Calculated properties

- IrCu4 intermetallic (Immm, no. 71): SevenNet-l3i5 (machine-learned potential) GH 45.84 GPa, E_Hill 127.6 GPa, isotropic Poisson ratio (VRH) 0.392, speed of sound (longitudinal, polycrystalline) 4.673 km s⁻¹, isotropic aggregate VS 1.971 km s⁻¹, Debye temperature from elastic constants 285.4 K
- Ce2Rh3Al intermetallic (R-3m, no. 166), cell parameters taken from La2Rh3Al: MACE-MPA-0 (machine-learned potential) GH 35.23 GPa, E_Hill 94.46 GPa, second-order elastic constant C11 160.0 GPa, second-order elastic constant C12 55.38 GPa, second-order elastic constant C13 70.38 GPa, second-order elastic constant C33 181.7 GPa
- Mo2RuCo3 intermetallic (R-3m, no. 166): PET-OMat-S (machine-learned potential) GH 118.0 GPa, E_Hill 302.9 GPa, second-order elastic constant C11 388.5 GPa, second-order elastic constant C12 149.9 GPa, second-order elastic constant C13 155.9 GPa, second-order elastic constant C33 400.7 GPa
- Na3Mg4Y intermetallic (P4/mmm, no. 123): SevenNet-l3i5 (machine-learned potential) GH 6.53 GPa, E_Hill 17.58 GPa, second-order elastic constant C11 28.74 GPa, second-order elastic constant C12 12.06 GPa, second-order elastic constant C13 15.15 GPa, second-order elastic constant C33 29.60 GPa
- In3Ga4P6As (R3m): PET-OMAD-S (machine-learned potential) GH 34.83 GPa, E_Hill 89.51 GPa, second-order elastic constant C11 121.6 GPa, second-order elastic constant C12 45.51 GPa, second-order elastic constant C13 38.52 GPa, second-order elastic constant C33 136.6 GPa
- Ta2Pd2AlIn intermetallic (P-4m2, no. 115): r2SCAN GH 69.97 GPa, E_Hill 183.3 GPa, second-order elastic constant C11 262.1 GPa, second-order elastic constant C12 95.52 GPa, second-order elastic constant C13 123.7 GPa
- Ga3Al3P4Sb2 (P3m1, no. 156): r2SCAN GH 44.17 GPa, E_Hill 110.0 GPa, second-order elastic constant C11 135.4 GPa, second-order elastic constant C12 40.56 GPa, second-order elastic constant C13 35.18 GPa
- A-type yttrium(III) oxide (P-3m1, no. 164): SevenNet-0 (machine-learned potential) GH 37.36 GPa, E_Hill 103.0 GPa, second-order elastic constant C11 230.9 GPa, second-order elastic constant C12 137.0 GPa, second-order elastic constant C13 97.40 GPa, second-order elastic constant C33 174.3 GPa [expt.: Y2O3 (Ia-3): shear modulus = 67 GPa, Young's modulus = 176.2 GPa (polycrystal, 99.99% dense, ultrasonic pulse-echo)]
- bismuth oxytelluride (Bi2O2Te) (I4/mmm, no. 139): r2SCAN GH 34.88 GPa, E_Hill 91.32 GPa, second-order elastic constant C11 152.2 GPa, second-order elastic constant C12 68.10 GPa, second-order elastic constant C13 46.29 GPa, second-order elastic constant C33 108.2 GPa
- cobalt platinum silicide CoPtSi2 (Pmc21, no. 26): SevenNet-l3i5 (machine-learned potential) GH 50.22 GPa, E_Hill 137.0 GPa, isotropic Poisson ratio (VRH) 0.364, speed of sound (longitudinal, polycrystalline) 4.956 km s⁻¹, isotropic aggregate VS 2.292 km s⁻¹, Debye temperature from elastic constants 323.1 K
- gadolinium silver sulfide GdAgS2 (R-3m, no. 166): PBEsol GH 19.33 GPa, E_Hill 53.51 GPa, second-order elastic constant C11 137.7 GPa, second-order elastic constant C12 65.99 GPa, second-order elastic constant C13 56.85 GPa, second-order elastic constant C33 83.44 GPa
- Ir7Ni2 intermetallic (P-31m, no. 162), cell parameters taken from Co7Ni2: MACE-MPA-0 (machine-learned potential) GH 381.8 GPa, E_Hill 1024 GPa, second-order elastic constant C11 1692 GPa, second-order elastic constant C12 875.0 GPa, second-order elastic constant C13 743.1 GPa, second-order elastic constant C33 1574 GPa
- ScMn3Cu12 intermetallic (P4/mmm, no. 123): MACE-MPA-0 (machine-learned potential) (remark: not the ground state) GH 41.46 GPa, E_Hill 111.5 GPa, second-order elastic constant C11 150.7 GPa, second-order elastic constant C12 99.17 GPa, second-order elastic constant C13 108.4 GPa, second-order elastic constant C33 139.0 GPa
- PtPd3Ni4 intermetallic (I4/mmm, no. 139): SevenNet-l3i5 (machine-learned potential) GH 65.56 GPa, E_Hill 175.6 GPa, second-order elastic constant C11 242.2 GPa, second-order elastic constant C12 151.9 GPa, second-order elastic constant C13 158.1 GPa, second-order elastic constant C33 215.8 GPa
- HfVF6 (Fm-3m): PET-OMat-S (machine-learned potential) GH 33.11 GPa, E_Hill 86.46 GPa, second-order elastic constant C11 202.9 GPa, second-order elastic constant C12 9.84 GPa, second-order elastic constant C44 12.96 GPa, isotropic Poisson ratio (VRH) 0.306
- yttrium manganese cobalt germanide YMnCoGe2 (I-4m2, no. 119): PET-OMat-S (machine-learned potential) GH 52.74 GPa, E_Hill 136.5 GPa, second-order elastic constant C11 170.6 GPa, second-order elastic constant C12 71.52 GPa, second-order elastic constant C13 84.39 GPa, second-order elastic constant C33 171.7 GPa
- VRuCoIn intermetallic (P4mm, no. 99): PET-OMat-S (machine-learned potential) GH 73.88 GPa, E_Hill 193.1 GPa, second-order elastic constant C11 287.5 GPa, second-order elastic constant C12 102.7 GPa, second-order elastic constant C13 134.3 GPa, second-order elastic constant C33 198.2 GPa
- indium iron sulfide InFe5S8 (C2/m, no. 12): MACE-MPA-0 (machine-learned potential) GH 30.81 GPa, E_Hill 79.20 GPa, isotropic Poisson ratio (VRH) 0.285, speed of sound (longitudinal, polycrystalline) 4.555 km s⁻¹, isotropic aggregate VS 2.496 km s⁻¹, Debye temperature from elastic constants 331.6 K
- ZnGa2GeN4 (I-42m): N12 GH 107.0 GPa, E_Hill 269.5 GPa, second-order elastic constant C11 269.0 GPa, second-order elastic constant C12 138.7 GPa, second-order elastic constant C13 147.2 GPa
- tin germanide SnGe (P21, no. 4): LDA GH 35.70 GPa, E_Hill 86.97 GPa, isotropic Poisson ratio (VRH) 0.218, empirically predicted hardness HV 5.390 GPa, speed of sound (longitudinal, polycrystalline) 3.886 km s⁻¹, isotropic aggregate VS 2.333 km s⁻¹
- Mo3SiC (Cmcm, no. 63): PET-OMAD-S (machine-learned potential) (remark: doubtful: the cell is unstable against strain in DFT) GH 84.65 GPa, E_Hill 227.2 GPa, isotropic Poisson ratio (VRH) 0.342, speed of sound (longitudinal, polycrystalline) 6.436 km s⁻¹, isotropic aggregate VS 3.155 km s⁻¹, Debye temperature from elastic constants 450.9 K
- TlScO2 (Ima2): MACE-MPA-0 (machine-learned potential) GH 13.76 GPa, E_Hill 37.20 GPa, isotropic Poisson ratio (VRH) 0.351, speed of sound (longitudinal, polycrystalline) 3.129 km s⁻¹, isotropic aggregate VS 1.498 km s⁻¹, Debye temperature from elastic constants 187.8 K
- Co2Zn2GaSn intermetallic (Amm2, no. 38): MACE-MPA-0 (machine-learned potential) GH 52.01 GPa, E_Hill 134.5 GPa, isotropic Poisson ratio (VRH) 0.293, speed of sound (longitudinal, polycrystalline) 4.861 km s⁻¹, isotropic aggregate VS 2.631 km s⁻¹, Debye temperature from elastic constants 346.2 K
- Ru2SiGe (P21, no. 4): SevenNet-0 (machine-learned potential) GH 35.21 GPa, E_Hill 94.02 GPa, isotropic Poisson ratio (VRH) 0.335, speed of sound (longitudinal, polycrystalline) 3.987 km s⁻¹, isotropic aggregate VS 1.985 km s⁻¹, Debye temperature from elastic constants 274.7 K